First-principles data

* Cu5Pd4 (space group Immm, No. 71), point defect Vac_{Pd}⁰, 27-atom cell, Cu-rich: SevenNet-0 (machine-learned potential) formation energy 0.9 eV
* ordered WVS2.5Te1.5 (space group P3m1, No. 156), point defect Va_{W}⁰ (next to 6 Te), 36-atom cell, from the pure elements: r2SCAN+rVV10 (remark: doubtful: it includes the strain energy of another functional's geometry) formation energy 2.5 eV
* ordered Ta0.5Nb0.5WSe4 (space group P3m1, No. 156), point defect Vac_{W}⁰ (site 1 of 2), 36-atom cell, from the pure elements: HSE06 (remark: doubtful: it includes the strain energy of another functional's geometry) formation energy 5.7 eV
* TaNbWMo3 (space group P21/m): vdW-DF2 density of states within about 0.4 eV of the Fermi energy 0.543 states/eV per atom
* Ga2InLa4 (space group R-3m, No. 166): GGA-PBEsol density of states within about 0.2 eV of the Fermi energy 1.020 states/eV per atom, second-order elastic constant C11 63.78 GPa, second-order elastic constant C12 51.85 GPa, second-order elastic constant C13 22.53 GPa, second-order elastic constant C33 84.58 GPa, second-order elastic constant C44 9.17 GPa
* tungsten(VI) oxide (space group R-3c, No. 167): SevenNet-l3i5 (machine-learned potential) atomic volume 14 Å³/atom; vs observed: WO3 (P21/c): volume = 13.24 Å³/atom (diffraction)
* InLa2NSr (space group P2/m, No. 10), point defect Ge_{In}, 1 in 6: GGA-PBEsol energy of substitution -0.4 eV
* GeSbTe3 (space group C2/m): GGA-PBEsol atomic volume 29 Å³/atom
* MgZn2O3 (space group Pm), Hg substituting for Zn (site 4 of 4), 1 in 16: r2SCAN+SOC (remark: doubtful: it includes the strain energy of another functional's geometry) energy of substitution 3.0 eV
* LaCr4Se8 (space group R-3m), Mn substituting for Cr (site 2 of 2), 1 in 8: GGA-PBEsol energy of substitution 0.0 eV
* Cr3Si-type Nb3Pt: GGA-PBEsol (remark: doubtful: the average over energy may be far from the value at the Fermi level itself, and can even change the other way) density of states within about 0.4 eV of the Fermi energy 1.087 states/eV per atom
* (1 0 0) AcHO2 surface (space group P21, No. 4), 8.5 Å film: MS2 ionisation energy 4.5 eV